Computed values

With r²SCAN, we obtain for AuIn3As2Te2 (P-4m2) a cell length a of 4.423 angstrom, a cell parameter along the c axis of 12.64 angstrom, a calculated density of 6.355 g/cm3, a mean NN distance of 2.686 angstrom, a minimum first-shell distance around As of 2.662 angstrom and a longest As–neighbour distance in the first coordination sphere of 2.668 angstrom.
With r²SCAN, we obtain for YScAl₄ (F4̄3m, no. 216) a cell length a of 7.712 angstrom, a calculated density of 3.501 g/cm3 and a mean NN distance of 2.880 angstrom.
Calculations on Hf2ZrTiN4 (Pmmm) with r²SCAN yield a cell length a of 3.162 angstrom, a b lattice parameter of 4.482 angstrom, a cell parameter along the c axis of 6.322 angstrom, a calculated density of 10.23 g/cm3 and a mean NN distance of 2.210 angstrom.
With r²SCAN, we obtain for PtSe (P4₂/mmc, no. 131) a cell length a of 3.670 angstrom, a cell parameter along the c axis of 6.433 angstrom, a calculated density of 10.50 g/cm3, a mean NN distance of 2.440 angstrom and an average distance between Se and its 4 nearest neighbours of 2.440 angstrom.
Calculations on In₄P₃Sb (Amm2, no. 38) with r²SCAN yield a cell length a of 4.288 angstrom, a b lattice parameter of 8.595 angstrom, a cell parameter along the c axis of 12.15 angstrom, a calculated density of 4.997 g/cm3 and a mean NN distance of 2.593 angstrom.
With r²SCAN, we obtain for CuGePS (R3m, no. 160) a cell length a of 3.747 angstrom, a cell parameter along the c axis of 18.46 angstrom, a calculated density of 4.420 g/cm3, a mean NN distance of 2.215 angstrom, a minimum first-shell distance around Cu of 2.219 angstrom and a longest Cu–neighbour distance in the first coordination sphere of 2.284 angstrom.
Calculations on OsHI₆ (C2/m, no. 12) (2 GPa) with r2SCAN+D3(BJ) yield a cell length a of 6.660 angstrom, a b lattice parameter of 11.36 angstrom, a cell parameter along the c axis of 6.498 angstrom, a calculated density of 6.822 g/cm3, a mean NN distance of 2.353 angstrom and a mean first-shell distance ⟨R⟩ for the I site of 2.385 angstrom.
With PBEsol, we obtain for Ce₂O₂S (P3̄m1, no. 164) a cell length a of 3.900 angstrom, a cell parameter along the c axis of 6.685 angstrom, a calculated density of 6.493 g/cm3 and a mean NN distance of 2.452 angstrom. Measurements on Ce2O2S (P-3m1) find a = 4.005 Å (powder XRD) and a density of 6 g/cm³ (293 K).
With r²SCAN, we obtain for GeSi3 (Cc) (+1.5% uniaxial strain along [100]) a cell length a of 9.635 angstrom, a b lattice parameter of 6.701 angstrom, a cell parameter along the c axis of 6.759 angstrom, a calculated density of 3.404 g/cm3, a mean NN distance of 2.345 angstrom and a minimum first-shell distance around Si of 2.317 angstrom.
Calculations on CdIn4Sb4S (R3m) with r²SCAN yield a cell length a of 4.573 angstrom, a cell parameter along the c axis of 55.32 angstrom, a calculated density of 5.423 g/cm3 and a mean NN distance of 2.743 angstrom.
With PBEsol, we obtain for MgRuAl (Pmmm) a cell length a of 2.895 angstrom, a b lattice parameter of 4.051 angstrom, a cell parameter along the c axis of 4.621 angstrom, a calculated density of 4.668 g/cm3, a mean NN distance of 2.569 angstrom and an average distance between Ru and its 10 nearest neighbours of 2.665 angstrom.
With r²SCAN, we obtain for InAl₅PAs₅ (Pmm2, no. 25) (4 GPa) a cell length a of 3.971 angstrom, a b lattice parameter of 3.980 angstrom, a cell parameter along the c axis of 16.86 angstrom, a calculated density of 4.084 g/cm3, a mean NN distance of 2.416 angstrom and a minimum first-shell distance around P of 2.354 angstrom.